First-principles data

Within MACE-MPA-0 (machine-learned potential), Mg2Pt (Fm-3m, #225) is found to have a ΔHf of -0.63 eV per atom. Experimentally, Mg2Pt (I4/mcm) has a formation enthalpy of -196 kJ/mol, or -0.676 eV per atom (at 298 K, by solution calorimetry).
Ir2GeSi (P21/m, #11) was studied in r2SCAN (remark: doubtful: it includes the strain energy of another functional's geometry), where its ΔHf equals -0.54 eV per atom.
Cs5AgSe3 (P-62m) was studied in PBE, where its ΔHf equals -0.87 eV per atom.
TiHfSiGeO8 (Imm2, #44) was studied in r2SCAN (remark: doubtful: it includes the strain energy of another functional's geometry), where its ΔHf equals -2.92 eV per atom.